DFT results

When CuInO2 in Pna21 is calculated with optB88-vdW (remark: doubtful: it includes the strain energy of another functional's geometry), the formation energy is -1.09 eV per atom.
When Sc4Ga3N7 in R3m is calculated with PBEsol (remark: doubtful), the static dielectric constant is 73.4.
When Ni2SrSiGe in Fmm2 is calculated with r2SCAN, the volume is 17.3 Å³ per atom.
We ran r2SCAN on the barium chromium fluoride BaCrF6 in R-3m (external pressure of 4 GPa) and found that its volume is 13.1 Å³ per atom. Measurements on BaCrF6 (R-3m) at ambient pressure find a volume of 13.83 Å³/atom (diffraction).
We ran SCAN+rVV10 on TiNbAu in P4/nmm (at 4 GPa) and found that its volume is 16.5 Å³ per atom.
We ran PET-OMat-S (machine-learned potential) on the lanthanum zinc oxide La2ZnO4 in I4/mmm and found that its bulk modulus is 122 GPa.
When intermetallic V7Pt in Im-3m is calculated with WC, the calculated band gap is 0.00 eV.
We ran MACE-MPA-0 (machine-learned potential) on ZrNbGe2As2 in P4mm and found that its elastic constant C44 is 67.90 GPa, its Poisson's ratio (Hill average) is 0.268, its longitudinal speed of sound in a polycrystal is 5.753 km/s, its transverse speed of sound in a polycrystal is 3.240 km/s and its elastic Debye temperature is 410.8 K.
We ran BEEF-vdW on Hg4Se3Te in R3m and found that its bulk modulus is 34 GPa.
We ran PET-MAD-S 1.6 (machine-learned potential) on CuSnBi in P63mc (at 2 GPa) and found that its lowest optical phonon at the zone centre (negative if imaginary) is 38.65 cm⁻¹.
We ran r2SCAN+D3(BJ)-ATM on Na2In2Se3Te in C2 and found that its volume is 31.3 Å³ per atom.
We ran r2SCAN on K2ScTlI6 in R3 and found that its lowest optical phonon at the zone centre (negative if imaginary) is 29.78 cm⁻¹, its mean electronic relative permittivity is 3.809 and its long-wavelength refractive index (mean over directions) is 1.952.
We ran r2SCAN on distrontium copper trioxide in Immm ((010)-plane biaxial strain: -2%) (remark: without LO-TO splitting) and found that its highest zone-center phonon frequency is 530 cm⁻¹.
When tungsten(V) fluoride in C2/c ((001)-plane biaxial strain: +2.4%) is calculated with rVV10, the density of states within about 0.4 eV of the Fermi level is 0.586 states/eV per atom, the energy relative to the unstrained cell is 1.516 meV/atom and the mean in-plane stress, positive in tension is 0.680 GPa.
When the calcium palladium phosphide CaPd2P2 in P4/mmm is calculated with PBEsol, the resistivity times mean free path, ρλ (in the basal plane) is 16.69 10⁻¹⁶ Ω m², the resistivity times mean free path, ρλ (along c) is 13.59 10⁻¹⁶ Ω m², the Poisson's ratio (Hill average) is 0.331, the longitudinal speed of sound in a polycrystal is 5.321 km/s, the transverse speed of sound in a polycrystal is 2.675 km/s and the elastic Debye temperature is 351.0 K. Experiment gives CaPd2P2 (I4/mmm) a Debye temperature of 278 K (single crystal, calorimetric, relaxation calorimetry).
When the strontium aluminum carbide SrAl2C2 in P-3m1 is calculated with PBEsol, the formation energy is -0.13 eV per atom.
When In4GaAs3P2 in R3m is calculated with HSE06, the calculated smallest direct gap is 0.530 eV and the hole mass (harmonic mean over directions) is 0.112 m_e.
We ran PBEsol on Ag2CaSiS4 in I222 and found that its volume is 20.4 Å³ per atom.
When GeB in Iba2 (on the lattice of GeC) is calculated with LDA, the density of states within about 0.2 eV of the Fermi level is 0.288 states/eV per atom.
We ran PBEsol on Gd3TiO in P-4m2 (remark: doubtful) and found that its density of states within about 0.4 eV of the Fermi level is 1.151 states/eV per atom, its shear modulus (Hill average) is 42.89 GPa, its Young's modulus (Hill average) is 108.4 GPa, its elastic constant C11 is 119.8 GPa, its elastic constant C12 is 49.41 GPa and its elastic constant C13 is 55.08 GPa.
We ran HSE06 on intermetallic LiPdAu6 in I4/mmm and found that its density of states within about 0.2 eV of the Fermi level is 0.233 states/eV per atom.
We ran r2SCAN on Hg2Cd2SSe3 in P3m1 (remark: without LO-TO splitting) and found that its highest zone-center phonon frequency is 253 cm⁻¹.
When TlI in Fm-3m (on the lattice of TlAt) is calculated with HSE06, the calculated band gap is 2.95 eV. In the lab, unstrained TlI (Cmcm) shows a band gap of 2.79 eV.
When intermetallic IrRh in P-6m2 is calculated with r2SCAN (remark: without LO-TO splitting), the highest zone-center phonon frequency is 223 cm⁻¹.